* IrCuAl2 (space group P4/mmm): PET-OMat-S (machine-learned potential) bulk modulus K 159 GPa
* ordered PbTe0.25S0.75 (space group Pm-3m): PBEsol mass density 7.886 g/cm³, average distance from each atom to its closest neighbor 3.026 Å, a 6.052 Å, avg. distance from Te to its 6 NNs 3.026 Å, avg. distance from S to its 6 NNs 3.026 Å
* ε-ZrH2 (space group I4/mmm), under uniaxial strain of -3.6% in the [100] direction: PBEsol atomic volume 8.9 Å^3/atom [experiment: unstrained ZrH2 (I4/mmm): volume = 9.25 Å³/atom (diffraction)]
* BaAlGeH (space group P3m1), under biaxial strain of -2% in the (0001) plane: PBEsol calculated smallest valence-to-conduction band gap at the same k-point 1.290 eV